Computed values

Formula & Space group & Case & Functional & Remark & Result & expt. \\
\hline
Sr3Ge2O7 & I4/mmm & - & PBEsol & - & formation energy from the elements -2.47 eV/atom & - \\
Hf3Sn & Pm-3n & - & PET-OMat-S (machine-learned potential) & - & bulk modulus K 105 GPa & - \\
PtSbS & P213 & at 2 GPa & r2SCAN & - & a-axis lattice constant 6.207 Å; ρ 9.692 g cm⁻³; average nearest-neighbor distance ⟨dNN⟩ 2.533 Å; min. Sb–1NN distance 2.523 Å; largest Sb–ligand distance in the first coordination shell 2.628 Å; dilatation ΔV/V -1.710 % & PtSbS (ullmannite-type cubic, P213) at ambient pressure: a = 6.174 Å (300 K, powder X-ray diffraction) \\
B2 MgLa & Pm-3m & - & r2SCAN & - & a-axis lattice constant 3.979 Å; ρ 4.301 g cm⁻³; average nearest-neighbor distance ⟨dNN⟩ 3.446 Å & a = 3.963 Å (CsCl type) \\
Y3Sc3RhPbSi & P-6 & -2.4% biaxial strain in the (0001) plane & MS2 & doubtful: the average over energy may be far from the value at the Fermi level itself, and can even change the other way & N(E) within ~0.2 eV of EF 1.018 states/eV per atom & - \\
Al2GeSe & I-42d & - & r2SCAN & - & calculated lowest direct bandgap 1.719 eV & - \\
C8H12S4 & P-1 & - & r²SCAN+D3(BJ) & - & volume 11.0 Å^3/atom & - \\
Li3PSe4 & Pmn21 & -0.8% biaxial strain in the (010) plane & HISS & - & calculated E_gap 3.34 eV & - \\
HfCuIr2Co2Al2 & P-4m2 & - & HSE06 & - & calculated E_gap 0.00 eV & - \\
ZrIrAl & P-62m & - & PBEsol & - & formation energy from the elements -0.91 eV/atom & - \\
CdSiCl6 & R-3 & - & PBEsol & - & softest optical mode frequency at q = 0 (negative if unstable) 69.27 cm⁻¹ & - \\
InSnAs & I4mm & - & r2SCAN & - & volume 25.1 Å^3/atom & - \\
chalcopyrite cadmium germanium arsenide & - & - & PET-MAD-S 1.6 (machine-learned potential) & - & formation energy from the elements -0.15 eV/atom & formation enthalpy = -64.8 kJ/mol \\
BaAs & P-6m2 & on the lattice of BaSb & AK13 & - & calculated E_gap 1.40 eV & - \\
Ba2Fe2OSe2Cl2 & I4/mmm & - & PBEsol & - & calculated E_gap 0.00 eV & - \\
NbCrMo6 & P4/mmm & - & r2SCAN & - & N(E) within ~0.2 eV of EF 0.543 states/eV per atom & - \\
Mg2Pt9Ir & P4/mmm & - & PBEsol+SOC & - & N(E) within ~0.4 eV of EF 0.933 states/eV per atom; highest atom-resolved orbital moment mL in absolute value 0.029 Bohr magnetons & - \\
carbon diselenide (CSe2) & Cmce & - & rVV10 & - & calculated E_gap 1.66 eV & - \\
NbCo2Pt & P4/mmm & - & PBEsol & - & N(E) within ~0.2 eV of EF 0.542 states/eV per atom; ⟨vF⟩ 3.058 10⁵ m/s; near-EF spin polarization -34.04 %; G_VRH 147.4 GPa; Hill Young's modulus EH 373.4 GPa; c11 429.3 GPa & - \\
BiGa2AlN4 & Aem2 & - & revPBE0 & - & calculated E_gap 1.75 eV & - \\
CsSbTe2 & R3m & - & vdW-DF2 & without LO-TO splitting & highest optical phonon frequency at Γ 134 cm⁻¹ & - \\
alpha-tin monoselenide & Pnma & -0.75% uniaxial strain along [001] & r²SCAN+rVV10 & - & volume 27.3 Å^3/atom & unstrained SnSe (Fm-3m): volume = 27.27 Å³/atom (diffraction) \\
HfTaSiGe & P21/m & - & PBEsol+SOC & - & N(E) within ~0.2 eV of EF 0.430 states/eV per atom & - \\
SiI3F & Pnma & at 4.5 GPa & HSE06+D3(BJ) & doubtful & hole eff. mass (directional harmonic avg.) 0.767 m_0 & - \\